First-principles data

crystal & symmetry & system & theory & remark & result & measured \\
\hline
orthorhombic InCuCl4 & Cmmm & at 6 GPa & DFT-PBEsol & - & mean atomic volume 20.0 A^3/atom & - \\
orthorhombic AlZr3N & Cmcm & - & DFT-PBE & - & electronic density of states near the Fermi level (within about 0.2 eV) 0.603 states/eV per atom & - \\
tetragonal Sc3P2 & P4/m & -0.5% biaxial strain in the (001) plane & DFT-PBE & - & mean atomic volume 19.1 A^3/atom & - \\
TaPt4S10 & C2/m & - & PBE+D3(BJ) & - & shortest S–neighbor distance in the first coordination shell 2.375 Å; first-shell S bond distance (max.) 2.484 Å & - \\
trigonal Sn3C & P3m1 & - & DFT-PBEsol & - & electronic density of states near the Fermi level (within about 0.2 eV) 0.514 states/eV per atom; mean carrier speed at the Fermi energy 6.086 10⁵ m/s & - \\
tetragonal AgNb4 & I4/mmm & - & DFT-PBE & doubtful: it includes the strain energy of another functional's geometry & ΔE_f 0.19 eV/atom & - \\
alpha-MnTe & - & -3% uniaxial strain along [0001] & DFT-PBE & - & a-axis length 4.138 Å; cell length c 6.253 Å; D_calc 6.539 g/cm³; average distance from each atom to its closest neighbor 2.855 Å; shortest Mn–neighbor distance in the first coordination shell 2.855 Å; first-shell Mn bond distance (max.) 3.126 Å & unstrained MnTe (P63/mmc): a = 4.116, c = 6.661 Å (polycrystal, 4 K, neutron powder diffraction); unstrained MnTe (hexagonal, P63/mmc): density 6 g/cm³ (298 K) \\
Fe5Co2Pd2Ni & Amm2 & +1% uniaxial strain along [100] & EAM (force field) & doubtful: it relaxed to a cell whose proportions differ from the given one's by over 8% & mean atomic volume 12.1 A^3/atom & - \\
monoclinic ZnSiO3 & Cm & - & DFT-PBEsol & - & shortest Zn–neighbor distance in the first coordination shell 1.825 Å; first-shell Zn bond distance (max.) 2.146 Å & - \\
tetragonal Zr3HfO8 & P-42m & +2% biaxial strain in the (001) plane & DFT (LDA) & - & computed band-gap energy 3.65 eV & - \\
cubic CdRbBr3 & Pm-3m & - & WC & - & m_e* 0.15 m0 & - \\
tetragonal CuAl & P4/nmm & - & DFT-PBEsol & - & electronic density of states near the Fermi level (within about 0.2 eV) 0.372 states/eV per atom; mean carrier speed at the Fermi energy 8.874 10⁵ m/s & - \\
KNaCo4Se4 & C2/m & -1.5% biaxial strain in the (001) plane & DFT-PBE & - & mean atomic volume 18.8 A^3/atom & - \\
orthorhombic Sn3SiO8 & Immm & +2.25% biaxial strain in the (001) plane & rSCAN & - & m_e* 0.22 m0 & - \\
Hf2Lu2O7 pyrochlore & - & - & DFT-PBE & - & mean atomic volume 12.7 A^3/atom & - \\
tetragonal Ag3LiCl2Br2 & P4mm & - & PET-OMAD-S (machine-learned potential) & - & mean atomic volume 21.2 A^3/atom & - \\
beta-Si3N4 & - & -1.6% biaxial strain in the (0001) plane & PET-OMAD-S (machine-learned potential) & - & mean atomic volume 10.2 A^3/atom & unstrained Si3N4 (P63/m): volume 10.39 Å³/atom (200 K, diffraction) \\
cubic Sn3SiC4 & P-43m & - & DFT-PBEsol & - & average high-frequency dielectric constant 8.941; mean long-wavelength refractive index 2.990; double refraction (n_e − n_o) 0.000 & - \\
trigonal In4PAs3 & P3m1 & - & PET-OMat-S (machine-learned potential) & - & mean atomic volume 28.9 A^3/atom & - \\
Be2Zn3S3Se2 & R3m & - & DFT-r2SCAN & doubtful & m_e* 0.40 m0 & - \\
tetragonal CaSe2 & I4/mmm & +3% uniaxial strain along [001] & r2SCAN+rVV10 & - & mean atomic volume 27.2 A^3/atom & - \\
fluorite-type CoSi2 & Fm-3m & at 4.5 GPa & PET-OMAD-S (machine-learned potential) & - & mean atomic volume 12.2 A^3/atom & CoSi2 (Fm-3m) at ambient pressure: volume 12.87 Å³/atom (diffraction) \\
hexagonal InAu4Ge & P-6m2 & - & DFT-PBE & - & ΔE_f 0.01 eV/atom & - \\
MoHfP2 & P-3m1 & - & DFT (LDA) & - & electronic density of states near the Fermi level (within about 0.2 eV) 0.416 states/eV per atom; mean carrier speed at the Fermi energy 3.857 10⁵ m/s & - \\
monoclinic Mo3TaN4 & P2/m & - & DFT (LDA) & doubtful: it includes the strain energy of another functional's geometry & ΔE_f -0.97 eV/atom & - \\
InAl2N3 & Cmc21 & - & DFT-PBE & - & mean atomic volume 12.2 A^3/atom & - \\
tetragonal Pb2SSe & P4/mmm & -1.2% biaxial strain in the (001) plane & PET-MAD-S 1.6 (machine-learned potential) & - & ΔE vs. the undeformed cell 3.557 meV per atom; average of the two in-plane principal stresses (tension taken as positive) -1.742 GPa & - \\
orthorhombic TiSi2O6 & C222 & -2.25% biaxial strain in the (100) plane & PET-MAD-S 1.6 (machine-learned potential) & - & mean atomic volume 15.2 A^3/atom & - \\
NiO & R-3m & -1.5% biaxial strain in the (0001) plane & AM05+U & - & magnetic moment per atom 0.00 μB/atom & - \\
orthorhombic CoKCsF5 & Cmcm & - & PBE+U & - & ΔE_f -2.63 eV/atom & - \\
trigonal ZnCdO2 & P3m1 & -1.2% biaxial strain in the (0001) plane & DFT-PBEsol & without LO-TO splitting & maximum zone-center phonon frequency (no LO-TO splitting) 548 1/cm & - \\
monoclinic Ga5InN6 & Cm & on the lattice of InAl5N6 & HSE06@PBE & - & computed smallest valence-to-conduction band gap at the same k-point 2.980 eV & - \\